First-principles data

PBEsol predicts that cubic magnesium lanthanum nickel sulfide MgLaNi2S6 [Fm-3m] has a density of states within about 0.2 eV of the Fermi level of 0.653 states/eV per atom.
HSE03 predicts that monoclinic Sc4BN5 [C2/m] has a theoretical band gap of 0.89 eV.
MACE-MPA-0 (machine-learned potential) predicts that tetragonal strontium ruthenium tin oxide Sr2RuSnO6 [P4/mmm] has a volume of 13.3 Å³ per atom.
SevenNet-l3i5 (machine-learned potential) predicts that HfTiO2 [P-6] (remark: without LO-TO splitting) has a highest zone-center phonon frequency of 590 cm⁻¹.
vdW-DF-cx predicts that MoP [P-6m2] (-1% biaxial strain in the (10-10) plane) (remark: without LO-TO splitting) has a highest zone-center phonon frequency of 421 cm⁻¹. Measurements on unstrained MoP (P-6m2) find a highest zone-centre phonon of 409 cm⁻¹ (single crystal, Raman at room temperature).
PBEsol predicts that a sheet of TaS2 (tantalum disulfide) has a density of states within about 0.2 eV of the Fermi level of 0.488 states/eV per atom.
SCAN gives CdMg [Pm-3m] a volume of 20.3 Å³ per atom. Measurements on CdMg (Pmma) find a volume of 21.31 Å³/atom (diffraction).
LDA predicts that trigonal Sn2SSe3 [P3m1] (+1% biaxial strain in the (0001) plane) has an energy relative to the unstrained cell of 1.536 meV/atom and a mean in-plane stress, positive in tension of 0.993 GPa.
HSE06@PBE predicts that Mg2Zn3O5 [Cm] (+0.5% uniaxial strain along [100]) has a theoretical band gap of 3.47 eV. As measured, Zn0.6Mg0.4O (alloy, wurtzite, P63mc) has an optical gap of 4.35 eV (film, 298 K, direct-gap plot, excitonic edge, barrier layer, optical transmittance).
EAM (force field) gives Fe3Ni2 [P4/mmm] (remark: doubtful: it relaxed to a cell whose proportions differ from the given one's by over 8%) a volume of 10.6 Å³ per atom.
AM05 predicts that Mn3PtNi2Sb3 [P3m1] has a density of states within about 0.2 eV of the Fermi level of 0.252 states/eV per atom, a spin polarisation near the Fermi level of 89.91 % and a largest spin moment on one atom of 3.603 μB.
PBEsol gives GeSiO4 [Cmmm] (+2% uniaxial strain along [100]) a lowest optical phonon at the zone centre (negative if imaginary) of 187.4 cm⁻¹ and a mean electronic relative permittivity of 3.906.
r2SCAN gives tetragonal gold zinc tin sulfide Au2ZnSnS4 [I-4] a volume of 22.5 Å³ per atom.
LDA gives CdI2-type FeBr2 [P-3m1] (-1% uniaxial strain along [11-20]) a volume of 22.5 Å³ per atom. Experimentally, unstrained FeBr2 (P-3m1) has a volume of 25.63 Å³/atom (293 K, diffraction).
PBEsol gives trigonal Cd2Zn2S3Se [P3m1] (+1% biaxial strain in the (0001) plane) a theoretical smallest direct gap of 0.785 eV.
PBEsol predicts that cubic CdCr2Se4 (cadmium chromium selenide) [Fd-3m] (on the lattice of CdCr2S4) has an elastic constant C11 of 142.6 GPa, an elastic constant C12 of 144.0 GPa, an elastic constant C44 of 26.07 GPa and a largest spin moment on one atom of 2.601 μB.
GW (G0W0 from PBE) predicts that Na2SbNbO6 [P4/mmm] has a theoretical smallest direct gap of 3.276 eV.
r2SCAN predicts that tetragonal Ga-Al compound GaAl7 [P4/mmm] has a formation energy of 0.02 eV per atom.
GFN1-xTB (tight binding) predicts that W3MoS8 [P-6m2] (remark: doubtful: it relaxed to a cell whose proportions differ from the given one's by over 8%) has an elastic constant C13 of 13.78 GPa, an elastic constant C33 of 84.76 GPa, an elastic constant C44 of 11.04 GPa and a Poisson's ratio (Hill average) of 0.265.
r2SCAN gives Mg6SSe4Te [P3m1] a theoretical smallest direct gap of 2.130 eV.
PBEsol predicts that SrSi2-type barium disilicide has a volume of 24.7 Å³ per atom. Measurements on BaSi2 (P-3m1) find a volume of 25.20 Å³/atom (diffraction).
PBE gives monoclinic FePS3 (iron phosphorus trisulfide) [C2/m] (remark: not the ground state) a net magnetic moment of 0.00 μB per atom.
PBEsol gives trigonal Ga3Al3N2As4 [P3m1] a density of states within about 0.4 eV of the Fermi level of 0.090 states/eV per atom.
MACE-MPA-0 (machine-learned potential) gives hexagonal KAl4O6I [P6/mmm] (remark: without LO-TO splitting) a highest zone-center phonon frequency of 1046 cm⁻¹.
PBE predicts that orthorhombic silver copper oxide AgCu3O2 [Cmce] (+2% biaxial strain in the (001) plane) has a hole mass (harmonic mean over directions) of 0.448 m_e.
r2SCAN gives a sheet of GeSe2 an ionization potential of 5.95 eV.
PBE gives a sheet of Si4Ge2As3P3 a theoretical band gap of 1.69 eV.
optB88-vdW predicts that VN [P63mc] (+1.5% biaxial strain in the (0001) plane, other dimensions held) has a density of states at the Fermi level of 0.545 states/eV per atom, a mean Fermi velocity of 2.130 10⁵ m/s, an energy relative to the unstrained cell of 6.107 meV/atom and a mean in-plane stress, positive in tension of 6.256 GPa.
PBE predicts that Sr2SnTiO6 [Pmm2] has a formation energy of -2.66 eV per atom.
PET-MAD-S 1.6 (machine-learned potential) predicts that tetragonal BaSn2PAs [P4mm] has a formation energy of -0.30 eV per atom.
PBEsol gives cubic Li-Ag-Al compound LiAg2Al [Fm-3m] (remark: without LO-TO splitting) a highest zone-center phonon frequency of 369 cm⁻¹.
PBE gives orthorhombic chromium iron zirconium silicide Cr2Fe2Zr2Si5 [Ibam] a largest spin moment on one atom of 1.490 μB.